First-principles data

MACE-MPA-0 (machine-learned potential) gives Ti2Se (titanium selenide) (P63/mmc) a cell volume per atom of 17.9 Å3/atom. As measured, Ti2Se (Pnnm) has a volume of 16.46 Å³/atom (diffraction).

PBEsol gives SrAgO2 (strontium silver oxide) (C2/m) (+2.4% uniaxial deformation along [001], cell otherwise fixed) (remark: doubtful) an average ε_∞ of 10.49 and a static refractive index n(0) averaged over directions of 3.238.

HSE03 gives YRhSi (P4/nmm) a computed energy gap of 0.00 eV.

PET-OMAD-S (machine-learned potential) gives LiLaRhSb (lithium lanthanum rhodium antimonide) (F-43m) a longitudinal sound velocity v_l (polycrystalline) of 3.981 km/s, a transverse wave speed c_T in a polycrystalline solid of 1.864 km/s and a Debye temperature from elastic constants of 231.8 K.

PBEsol predicts that intermetallic HfWCu (P4/nmm) has a formation energy from the elements of -0.10 eV per atom.

HSE06 gives BaSrI3Cl (R3m) (remark: doubtful: the cell and its end members may not have kept one structure) a mixing energy relative to BaSrCl4 and BaSrI4 in the R-3m structure of 52.24 meV/atom.

PBEsol predicts that Ta2B (R3m) has a frequency of the lowest Γ-point optical mode (negative values denote imaginary frequencies) of -45.13 cm⁻¹.

MACE-MPA-0 (machine-learned potential) predicts that MgBePH (P3m1) (remark: without LO-TO splitting) has a highest optical phonon frequency at Γ of 1411 cm⁻¹.

HLE17 gives LiSr2CuAs2 (lithium strontium copper arsenide) (P-6m2) a computed energy gap of 0.89 eV.

SevenNet-0 (machine-learned potential) gives Y6C2NO3 (C2/m) (P = 6 GPa) (remark: without LO-TO splitting) a highest optical phonon frequency at Γ of 495 cm⁻¹.

B3PW91 gives wurtzite BeO (P63mc) (-2.25% uniaxial strain along [0001], other dimensions held) a computed energy gap of 10.01 eV. As measured, unstrained BeO (P63mc) has a band gap of 10.6 eV.

MACE-MPA-0 (machine-learned potential) gives Li2SrTiO4 (lithium strontium titanium oxide) (I-42m) a formation energy from the elements of -2.83 eV per atom.